SSe$_{3}$Zr$_{2}$ (P3m1) by DFT (LDA) (remark: doubtful: the gap is so narrow that the bands may be crossed or inverted) -> computed energy gap 0.07 eV
NiCu2Zn (P4/mmm) by PW91 -> computed energy gap 0.00 eV
scandium gallium aluminum oxide (Sc$_{2}$GaAlO$_{6}$) (P$\bar{6}$m2), (0001) in-plane biaxial strain of -3%, no out-of-plane cell relaxation by DFT-PBE -> computed energy gap 3.82 eV
indium gallium sulfide (InGaS$_{2}$) (P$\bar{6}$m2), with the lattice vectors of InGaSe$_{2}$ by HSE06@PBE -> computed energy gap 1.23 eV
gallium aluminum oxide (Ga$_{3}$AlO$_{6}$) (R3) by GW (G₀W₀@PBE) -> computed energy gap 4.90 eV; vs experiment: Al0.5Ga1.5O3 (alloy, monoclinic beta, C2/m): band gap 5.15 eV (film, XPS energy loss onset)
Cs2O (R-3m) by HSE06@PBE -> computed energy gap 1.81 eV; vs experiment: band gap 2.0 eV (n-type)
ClITl$_{2}$ (Amm2) by HSE06@PBE -> computed energy gap 2.05 eV
intermetallic Ni$_{5}$Ga$_{3}$ (Cmmm) by WC -> computed energy gap 0.00 eV
lanthanum aluminum oxide (LaAlO$_{3}$) (R3m) by HSE06@PBE -> computed energy gap 4.95 eV; vs experiment: LaAlO3 (R-3c): band gap 5.6 eV (single crystal, optical measurement)
SSeSn (P$\bar{3}$m1), (0001) in-plane biaxial strain of +1.5%, no out-of-plane cell relaxation by r2SCAN+rVV10 -> computed energy gap 0.96 eV; vs experiment: SSeSn (alloy, P-3m1): band gap 1.59 eV (nanostructure, diffuse reflectance)
hexagonal O$_{3}$W (P6/mmm) by HSE06@PBE -> computed energy gap 2.18 eV; vs experiment: O3W (P6/mmm): band gap 2.81 eV (nanostructure, UV-vis diffuse reflectance)
SnTiO3 (Amm2), on the lattice of GeTiO3 by DFT-PBEsol -> computed energy gap 1.04 eV; vs experiment: unstrained SnTiO3 (R-3): band gap 1.82 eV (powder, diffuse reflectance)
lutetium gallium oxide (LuGaO$_{3}$) (P3m1) by DFT-PBE -> computed energy gap 1.17 eV
lithium tantalum niobium oxide (Li$_{2}$TaNbO$_{6}$) (I4mm) by HSE06@PBE -> computed energy gap 3.95 eV
BaO$_{8}$P$_{2}$Sr$_{2}$ (R$\bar{3}$m) by DFT-r2SCAN -> computed energy gap 6.06 eV
tetragonal O$_{2}$Zr, (110) in-plane biaxial strain of -2% by GW (G₀W₀@PBE) -> computed energy gap 5.37 eV; vs experiment: unstrained O2Zr (tetragonal, P42/nmc): band gap 5.8 eV